GaS (gallium(II) sulfide) (P$\bar{6}$m2) by HSE06@PBE => calculated E$_{gap}$ 2.2 eV; vs experiment: GaS (β): band gap = 2.5 eV (indirect)
rock-salt calcium selenide, (001) facet, 14.7 Å slab by HSE06@PBE => calculated E$_{gap}$ 3.3 eV; vs experiment: bulk CaSe (NaCl type, Fm-3m): band gap = 3.85 eV (single crystal, 2 K, indirect, X conduction band to Γ valence band)
Hf$_{2}$ZrTiCl$_{16}$ (P1) by HSE06 => calculated E$_{gap}$ 3.8 eV
chalcopyrite magnesium silicon arsenide, (110) facet, 6.3 Å slab by WC => calculated E$_{gap}$ 0.4 eV; vs experiment: bulk MgSiAs2 (I-42d): optical gap = 1.83 eV (at an unstated temperature)
AgSe (F$\bar{4}$3m) by PW91 => calculated E$_{gap}$ 0.0 eV
MoSi (P2$_{1}$3), (001) facet, 7.3 Å slab by optB86b-vdW => calculated E$_{gap}$ 0.0 eV
orthorhombic iridium monosilicide, (100) facet, 5.6 Å slab by LDA => calculated E$_{gap}$ 0.0 eV
ZrTa2C3 (Immm) by r²SCAN => calculated E$_{gap}$ 0.0 eV
NiAl$_{5}$ (P2/m) by r²SCAN => calculated E$_{gap}$ 0.0 eV
HfZr3O8 (Immm), (010) surface, 10.4 Å film by B3LYP => calculated E$_{gap}$ 4.4 eV
Ga$_{2}$TeS (P$\bar{6}$m2) by PBE0 => calculated E$_{gap}$ 1.3 eV
GdSb (gadolinium antimonide), slab cut parallel to the (001) plane, ≈9 Å thick, Gd → Y substitution at the outermost Gd sites by LDA => calculated E$_{gap}$ 0.0 eV
TiSn$_{3}$O$_{8}$ (C222) by GGA-PBE => calculated E$_{gap}$ 2.4 eV
Ga$_{2}$Al$_{3}$As$_{3}$Sb$_{2}$ (R3m), (11$\bar{2}$0) facet, 4.2 Å slab by GGA-PBEsol => calculated E$_{gap}$ 1.5 eV
Fe2Ni3 (Immm), (001) surface, 6.3 Å film by GGA-PBE => calculated E$_{gap}$ 0.0 eV
ZrSn$_{3}$S$_{8}$ (P2/m), two-dimensional (2D) nanosheet, 2-layer by LDA => calculated E$_{gap}$ 0.6 eV
Sb$_{2}$SeTe$_{2}$ (R3m), two-dimensional (2D) nanosheet, 1L nanosheet by HSE06@PBE => calculated E$_{gap}$ 1.2 eV; vs experiment: bulk Sb2SeTe2 (R-3m): band gap = 0.34 eV (296 K, optical transmission)
monoclinic cobalt monogermanide, (100) facet, 5.6 Å slab by LDA => calculated E$_{gap}$ 0.0 eV; vs experiment: bulk CoGe (P213): band gap = 0 eV (metallic, no gap)
HfZr$_{3}$Se$_{8}$ (P$\bar{3}$m1), two-dimensional (2D) nanosheet, 1L nanosheet by PBE0@PBE => calculated E$_{gap}$ 1.9 eV
Ta$_{2}$W$_{2}$C$_{3}$N (Fmm2) by GGA-PBE => calculated E$_{gap}$ 0.0 eV
Ru$_{2}$CoAl$_{3}$ (Cmmm) by r²SCAN => calculated E$_{gap}$ 0.0 eV
TiMo$_{2}$VTe$_{8}$ (Pm), two-dimensional (2D) nanosheet, 2-layer by LDA => calculated E$_{gap}$ 0.0 eV
MoSeTe (P6$_{3}$mc), two-dimensional (2D) nanosheet, 1L nanosheet by PBE+D3(BJ) => calculated E$_{gap}$ 1.4 eV
BaIn4 (I4/mmm), (100) surface, 4.9 Å film by GGA-PBE => calculated E$_{gap}$ 0.0 eV
ZnO (zinc oxide), slab cut parallel to the (110) plane, ≈9 Å thick, Zn → Fe substitution at the outermost Zn sites by GGA-PBEsol => calculated E$_{gap}$ 0.0 eV
Sb$_{4}$Se$_{5}$S (Pmn2$_{1}$) by HSE06@PBE => calculated E$_{gap}$ 1.2 eV
NbP (niobium phosphide) (I4$_{1}$md), (110) facet, 4.7 Å slab by HSEsol => calculated E$_{gap}$ 0.0 eV; vs experiment: bulk NbP (I41md): band gap = 0 eV (a metal, no gap)
Sb$_{2}$S$_{2}$Te (C2/m) by LDA => calculated E$_{gap}$ 0.6 eV
Co$_{4}$SbAs$_{3}$S$_{4}$ (R3) by HSE06 => calculated E$_{gap}$ 1.5 eV
In$_{2}$GaAlN$_{4}$ (Pm) by HSE06@PBE => calculated E$_{gap}$ 1.8 eV
Cu$_{2}$WP$_{2}$Cl$_{2}$ (Fmm2), two-dimensional (2D) nanosheet, 3-layer by r2SCAN+D3(BJ) => calculated E$_{gap}$ 0.0 eV
double perovskite strontium zinc tungstate (P2$_{1}$/c) by HSE06 => calculated E$_{gap}$ 4.3 eV